Formula	Symmetry	Case	Method	Remark	Result	measured
ordered VSn₀.₅Ge₀.₅	Pmmm	-	PET-OMat-S (machine-learned potential)	without LO-TO splitting	highest optical phonon frequency at Γ 322 1/cm	-
AlGa₂PAs₂	Pm	-2% biaxial strain in the (001) plane	SevenNet-0 (machine-learned potential)	-	volume 22.1 Å³ per atom	-
ordered Hf₀.₂₅Zr₀.₇₅Se₂	P3̄m1	+1.6% biaxial strain in the (0001) plane, other dimensions held	GFN1-xTB (tight binding)	doubtful: it relaxed to a cell whose proportions differ from the given one's by over 8%; without LO-TO splitting	highest optical phonon frequency at Γ 208 1/cm	-
rhombohedral Al₄C₃	-	+3% uniaxial strain along [0001]	MACE-MPA-0 (machine-learned potential)	-	E_strain 8.241 meV atom⁻¹; uniaxial normal stress (compression negative) 7.251 GPa	-
RuCr₃CN₃	P3m1	-	GGA-PBEsol	-	density of states within about 0.2 eV of the Fermi energy 0.687 states/eV per atom	-
IrCo₃Si₄	R3	-	GFN1-xTB (tight binding)	-	bulk modulus 171 GPa	-
C15 Cr₂Nb	Fd3̄m	+1% biaxial strain in the (111) plane	GGA-PBE	-	cell parameter a 6.962 Å; density 7.753 g/cm^3; mean nearest-neighbour distance 2.583 Å; shortest bond length from Nb to its first coordination sphere 2.860 Å; maximum first-shell Nb–neighbour separation r_max 3.028 Å; ε⊥ (normal to the (111) plane) -1.091 %	unstrained Cr2Nb (Fd-3m): a = 6.99 Å, density = 7.7 g/cm³
MgS	Fm-3m	on the lattice of MgSe	GLLB-SC	-	hole effective mass (harmonic mean over directions) 0.603 m0	-
Zn2SnSiO6	R3	-	rigid-ion Morse (force field)	-	volume 9.9 Å³ per atom	-
WZrSi₂	Pmmm	at 9 GPa	PET-OMat-S (machine-learned potential)	-	volume 15.4 Å³ per atom	-
CrZrNbN₃	I4mm	-1% biaxial strain in the (001) plane	GGA-PBE	doubtful: differences from other cells or methods may come from unequal k-meshes, smearings or other settings	largest atomic spin magnetic moment 2.127 μB	-
In₂TeP	Ama2	-	DFT-LDA	-	density of states within about 0.4 eV of the Fermi energy 0.274 states/eV per atom	-